First-principles data

SOGGA predicts that Ti$_3$MoCu$_3$ (R3m) (at 3 GPa) has a density of states within about 0.2 eV of the Fermi energy of 0.941 states/eV per atom.

GGA-PBEsol gives HfNbMo$_2$N$_4$ (P$\bar{3}$m1) a volume of 10.3 Å³ per atom.

r²SCAN predicts that Cs2In3I2Br3 (C2/m) has a hole effective mass m$_h$* harmonically averaged over directions of 0.897 m_0.

GGA-PBEsol gives CuFe$_4$AlTe$_8$ (P$\bar{4}$2m) (remark: not the ground state) a density of states within about 0.4 eV of the Fermi energy of 1.156 states/eV per atom, a degree of spin polarisation around E$_F$ of -38.95 % and a maximum local spin moment of 2.447 μB.

r²SCAN predicts that InGa$_2$AlSb$_4$ (Ama2) has a ΔE$_f$ of -0.22 eV/atom.

r²SCAN gives Mn$_5$P$_3$ (I4/mcm) a shear sound speed (polycrystalline) of 3.576 km s⁻¹ and a θ$_D$ from elastic constants of 512.2 K.

GGA-PBEsol gives Sr$_2$CuO$_3$ (Immm) (-1.5% biaxial strain in the (100) plane) a volume of 14.0 Å³ per atom. Experimentally, unstrained Sr2CuO3 (Immm) has a volume of 14.54 Å³/atom (diffraction).

r²SCAN predicts that HfGe$_2$ (Cmcm) (-3% uniaxial strain along [100]) has a volume of 17.5 Å³ per atom. Experiment gives unstrained HfGe2 (Cmcm) a volume of 18.03 Å³/atom (diffraction).